Simulation summary

Crystal & Symmetry & System & Theory & Remark & Result & observed \\
\hline
Rb3As2 & C2/c, No. 15 & neutral lithium interstitial defect (Li(i)), 30-atom cell & hybrid DFT (HSE06) & - & density of states within about 0.4 eV of the Fermi level 0.647 states/eV per atom & - \\
SnSi4Ge5 & Imm2, No. 44 & neutral tin-on-germanium antisite defect (SnGe) (site 5 of 5), 30-atom cell, from the pure elements & DFT (LDA) & doubtful: it includes the strain energy of another functional's geometry & formation energy 0.1 eV & - \\
TaW5 & C2/m, No. 12 & (100)-oriented surface, 4.8 Å film & DFT (r2SCAN) & - & density of states within about 0.2 eV of the Fermi level 1.342 states/eV per atom & - \\
hexagonal gallium telluride & - & iridium substituting for tellurium (IrTe), 1 in 16 & HSE06+D3(BJ) & doubtful: it includes the strain energy of another functional's geometry & substitution energy 3.2 eV & - \\
MgSn2 & R32, No. 155 & indium substituting for magnesium (InMg), 1 in 8 & DFT (LDA) & doubtful & density of states within about 0.4 eV of the Fermi level 0.416 states/eV per atom & - \\
Ga5Ge & Cmmm, No. 65 & (010)-oriented surface, 17.9 Å film & DFT-PBEsol & - & work function 4.3 eV & - \\
rutile titanium dioxide & P42/mnm, No. 136 & - & DFT (r2SCAN) & - & calculated band gap 2.2 eV & band gap 3.02 eV (rutile, indirect) \\
AgCu2Sn4 & - & (10-11) film, about 7 Å thick (on the ordered crystal's own axes), with Al for the outermost Sn & optPBE-vdW & - & work function 4.3 eV & - \\
RuCo4Ni3 & Pmm2 & (110) surface, 10.1 Å film & DFT (r2SCAN) & - & density of states within about 0.2 eV of the Fermi level 0.890 states/eV per atom; spin polarisation near the Fermi level -60.17 %; largest spin moment on one atom 2.075 μB & - \\
WMo3 & P4/mmm, No. 123 & neutral tungsten-on-molybdenum antisite defect (WMo) (next to 8 Mo), 32-atom cell & DFT (r2SCAN) & - & density of states within about 0.4 eV of the Fermi level 0.558 states/eV per atom & - \\
As2Se3 (arsenic triselenide) & P-3m1, No. 164 & isolated sheet, 1 layer & HISS & - & calculated band gap 1.4 eV & bulk As2Se3 (P21/c): band gap 1.99 eV (single crystal, 10 K, electroabsorption) \\
InBi (indium bismuthide) & P-6m2, No. 187 & (11-20)-oriented surface, 8.6 Å film & DFT (r2SCAN) & - & surface energy 0.3 J/m2 & - \\
MgNi2Al & Fm-3m, No. 225 & - & DFT-PBEsol & - & density of states within about 0.4 eV of the Fermi level 0.553 states/eV per atom & - \\
HgO (mercuric oxide) & P3221, No. 154 & copper substituting for mercury (CuHg), 1 in 12 & DFT (LDA) & - & calculated widest gap near the Fermi level 0.673 eV; calculated gap between filled and empty levels 0.673 eV & undoped HgO (Pnma): band gap 2.2 eV (at an unstated temperature) \\
TiV3S8 & Immm, No. 71 & - & MS-PBEl & doubtful: it includes the strain energy of another functional's geometry & formation energy -0.8 eV/atom & - \\
WCoGe2Si2 & P4/mmm, No. 123 & - & vdW-DF-cx & doubtful: it includes the strain energy of another functional's geometry & formation energy 0.0 eV/atom & - \\
Pd2Si (palladium silicide) & P31m, No. 157 & arsenic substituting for silicon (AsSi) (site 2 of 2), 1 in 9 & DFT (r2SCAN) & - & substitution energy 0.6 eV & - \\
GaBN2 & P3m1, No. 156 & (11-20)-oriented surface, 8.6 Å film & mTASK & - & ionization energy 4.9 eV & - \\
Ag8Sn & I4/mmm, No. 139 & (001)-oriented surface, 6.1 Å film & DFT (r2SCAN) & - & work function 4.1 eV & - \\
SrCa2Ga2 & P4/mbm & (101) surface, 7.7 Å film & DFT (r2SCAN) & doubtful: it includes the strain energy of another functional's geometry & surface energy 0.7 J/m2 & - \\
Co (cobalt) & P6/mmm, No. 191 & - & TASK & - & net magnetic moment 1.8 μB/atom & Co (P63/mmc): saturation moment per atom 1.71 μB \\
Ag14InSn & P4/mmm, No. 123 & - & DFT (LDA) & - & density of states within about 0.4 eV of the Fermi level 0.285 states/eV per atom & - \\
Hf2PtAu & P21/m, No. 11 & (100)-oriented surface, 10.2 Å film & DFT (r2SCAN) & - & work function 3.9 eV & - \\
Nb2MnSi2 & P4/mbm, No. 127 & (100)-oriented surface, 6.3 Å film & HISS & not the ground state & net magnetic moment 0.4 μB/atom & - \\